Simulation summary

crystal	space group	system	functional	remark	result	expt.
SnSi7	Cmm2	-	MACE-MPA-0 (machine-learned potential)	-	volume 23 Å³ per atom	-
Zr2C	R-3m	-	PBEsol	-	resistivity times mean free path, ρλ (in the basal plane) 12.93 10⁻¹⁶ Ω m²; resistivity times mean free path, ρλ (along c) 22.04 10⁻¹⁶ Ω m²	-
LaMnSbO6	P312	-	PET-OMat-S (machine-learned potential)	-	lowest optical phonon at the zone centre (negative if imaginary) 116.0 cm⁻¹	-
PdO2	P-3m1	-	rVV10	doubtful: it relaxed to a cell whose proportions differ from the given one's by over 8%	mean electron effective mass 0.69 electron masses	-
RbK2Bi	Fm-3m	-	HSE06	-	formation energy -0.4 eV per atom	-
Sc2ZrGaC	P4/mmm	using the Sc2TiGaC cell parameters	HISS	-	lowest optical phonon at the zone centre (negative if imaginary) 147.4 cm⁻¹	-
InGaSb2	C222	-	r2SCAN	-	volume 26 Å³ per atom	-
K2NiF4-type Ca2SiO4	-	+2.4% axial strain along [110] at fixed cross-section	PBEsol	-	static dielectric constant 18	-
CsYCdBr6	P312	-	HSE06	-	computed band gap 4.6 eV	-
InAl4P4Sb	R3m	-	LDA	-	lowest optical phonon at the zone centre (negative if imaginary) 41.04 cm⁻¹	-
MoWAl4	Cmmm	-	r2SCAN+SOC	-	density of states within about 0.2 eV of the Fermi level 0.799 states/eV per atom	-
Mg2TiCu	I4/mmm	-	PBEsol	without LO-TO splitting	highest zone-center phonon frequency 288 cm⁻¹	-
Al2AsSb	P3m1	biaxial ε∥ = -2.4%, (10-10) plane	LDA	-	volume 24 Å³ per atom	-
V2Ni3	I4/mmm	-	LDA	-	volume 11 Å³ per atom	-
MnPd2PtO6	Cmmm	-	WC	-	net magnetic moment 0.4 μB per atom	-
GeSiC2	P-4m2	-1.2% biaxial strain in the (001) plane	GFN1-xTB (tight binding)	-	energy relative to the unstrained cell 3.461 meV/atom; mean in-plane stress, positive in tension -3.969 GPa	-
NbMn	Pm-3m	-	vdW-DF	-	bulk modulus 204 GPa	-
MoCrN	P4/nmm	-	PBEsol	-	lowest optical phonon at the zone centre (negative if imaginary) 112.7 cm⁻¹	-
CdSe	P3_121	-	HISS	doubtful; without LO-TO splitting	highest zone-center phonon frequency 201 cm⁻¹	-
Mo2N	R-3m	at 4 GPa	MACE-MPA-0 (machine-learned potential)	-	volume 12 Å³ per atom	Mo2N (I41/amd) at ambient pressure: volume = 11.76 Å³/atom (diffraction)
RbAgF2	R-3m	-	r2SCAN	-	lowest optical phonon at the zone centre (negative if imaginary) 72.88 cm⁻¹	-
Xe	P6_3/mmc	at 3 GPa	HSE06+D3	-	volume 45 Å³ per atom	-
CdSnO3	R3c	-	r2SCAN+D3(BJ)	-	formation energy -1.7 eV per atom	-
zinc-blende GaN	F-43m	-	PET-OMAD-S (machine-learned potential)	without LO-TO splitting	highest zone-center phonon frequency 530 cm⁻¹	highest zone-centre phonon = 552 cm⁻¹